DFT results

Task: estimate the r2SCAN+rVV10 result for orthorhombic Mo2ReNbSe8 (#25) (under biaxial strain of +3% in the (010) plane).
Answer: maximum first-shell Nb–neighbour separation r_max 2.596 Å and (010) out-of-plane strain -0.754 %

Q: What does r²SCAN give for Cs4SSe (R-3m)?
A: The static dielectric constant κ is 7.

Q: What does EV93 give for rhombohedral HfIn2MgO6 (#146)?
A: The computed Eg^dir is 3.177 eV.

Q: What does LDA give for anatase-type ZrO2 (I41/amd) (remark: without LO-TO splitting)?
A: The maximum zone-center phonon frequency (no LO-TO splitting) is 633 cm⁻¹.
Experimentally, ZrO2 (monoclinic, P21/c) has a highest zone-centre phonon of 757 cm⁻¹ (highest Raman-active mode, Raman spectroscopy).

Q: What does HISS give for NbAu3 (P4/mmm)?
A: The mean atomic volume is 17 Å3/atom.

Q: What does HSE06 give for cubic GaAuLaBa (#216) (remark: without LO-TO splitting)?
A: The maximum zone-center phonon frequency (no LO-TO splitting) is 113 cm⁻¹.

Q: What does r²SCAN give for In2Ga2AsP3 (R3m) (at 0.5 GPa)?
A: The change in cell volume is -0.722 %.

Task: estimate the PBEsol result for HP-bismuth sesquioxide (under biaxial strain of +0.8% in the (10-10) plane).
Answer: computed Eg^dir 1.535 eV
In the lab, unstrained Bi2O3 (β, tetragonal, P-421c) shows a band gap of 2.58 eV.

Task: estimate the SevenNet-0 (machine-learned potential) result for monoclinic In2ZnTe2Se2 (#5).
Answer: mean atomic volume 32 Å3/atom

Task: estimate the MS-PBEl result for orthorhombic RuNb2TiN2 (#44) (remark: doubtful: it includes the strain energy of another functional's geometry).
Answer: E_f -0.7 eV per atom

Task: estimate the r²SCAN result for scheelite-type scandium orthovanadate (#88) (under biaxial strain of -1% in the (110) plane).
Answer: mean atomic volume 10 Å3/atom
As measured, unstrained ScVO4 (I41/amd) has a volume of 11.72 Å³/atom (diffraction).

Q: What does HSE06 give for tetragonal RhVNb2 (#123) (under biaxial strain of +4.5% in the (001) plane) (remark: without LO-TO splitting)?
A: The maximum zone-center phonon frequency (no LO-TO splitting) is 277 cm⁻¹.